Calculations on Ca₂BiI in R-3m, #166 with evGW0@PBEsol yield a calculated band-gap energy of 1.84 eV.

With rMS-RPBEl, we obtain for Re₃Pt in Pm-3m, #221 (at the lattice parameters of Mn₃Pt) a calculated band-gap energy of 0.00 eV.

With HISS, we obtain for Ag₂SnGeSi₂P₆ in P1, #1 (P1 atomic arrangement with 50% mixed pairs) (remark: doubtful) a calculated band-gap energy of 0.63 eV.

With hybrid DFT (HSE06), we obtain for ScHfAs in P4/nmm, #129 (at the lattice parameters of ScHfSb) a calculated band-gap energy of 0.00 eV.

Calculations on Na₂MnTeO₆ in R3, #146 ((10-10)-layered antiferromagnetic order) with hybrid DFT (HSE06) yield a calculated band-gap energy of 4.17 eV.

Calculations on Y₄SnWS₂ in P2/m, #10 with HSE03 yield a calculated band-gap energy of 0.00 eV.

Calculations on Ru₃PtNi₂ in Pmma, #51 with TM yield a calculated band-gap energy of 0.00 eV.

With v2-sregTM, we obtain for IrCo₂Cu₂Al in Imm2, #44 (under 12 GPa) a calculated band-gap energy of 0.00 eV.

Calculations on TiFePb₂O₆ in Fm-3m, #225 with LAK yield a calculated band-gap energy of 0.00 eV.

With mBJ, we obtain for 2H-CuGaO2 in P63/mmc a calculated band-gap energy of 1.35 eV. When CuGaO2 (delafossite) is measured, the optical gap is 3.6 eV (direct absorption edge).

With AK13, we obtain for CsTl₂NbSe₄ in I-42m, #121 (at the lattice parameters of CsTl₂NbS₄) a calculated band-gap energy of 2.35 eV.

With DFT (LDA), we obtain for TiSSe in C2 (I212121 order) a calculated band-gap energy of 1.00 eV.

With v2-sregTM, we obtain for ScPd6Sb in P4/mmm a calculated band-gap energy of 0.00 eV.

With SCAN, we obtain for Cd₄ZnO₅ in R3m, #160 (under 8 GPa) a calculated band-gap energy of 0.00 eV. When Cd0.8Zn0.2O (alloy, Fm-3m) is measured, the optical gap is 2.52 eV (film, Optical gap).

With DFT (r2SCAN), we obtain for CaAuZn in Pnma, #62 a calculated band-gap energy of 0.00 eV.

With HISS, we obtain for Hf₅Ni₄Ge in P4/mmm, #123 a calculated band-gap energy of 0.00 eV.

With hybrid DFT (HSE06), we obtain for γ-magnesium dihydride in Pbcn, #60 a calculated band-gap energy of 4.74 eV.

With DFT (PBEsol), we obtain for V₆Ni₃Pt in Amm2, #38 (under 8 GPa) a calculated band-gap energy of 0.00 eV.

Calculations on TiReS₄ in P-3m1, #164 (under 2 GPa) with hybrid DFT (HSE06) yield a calculated band-gap energy of 0.00 eV.

Calculations on Cd3GeO4 in P1 (on the lattice of Hg3GeO4) with DFT (PBEsol) yield a calculated band-gap energy of 1.37 eV.

Calculations on Au₃AlSbAs in P2₁/m, #11 with TM yield a calculated band-gap energy of 0.00 eV.

With HSEsol, we obtain for Sn₅Se₄Te in I4/mmm, #139 a calculated band-gap energy of 0.00 eV. Experimentally, SnSe0.8Te0.2 (alloy, Pnma) has an optical gap of 0.6 eV (298 K, Te content approximately 20%, near solubility limit).

With hybrid DFT (HSE06), we obtain for ZrTa3Pt2Ge4 in P-1 a calculated band-gap energy of 0.00 eV.

Calculations on BaPbTi₂O₆ in Pmm2, #25 with evGW0@r²SCAN yield a calculated band-gap energy of 4.42 eV.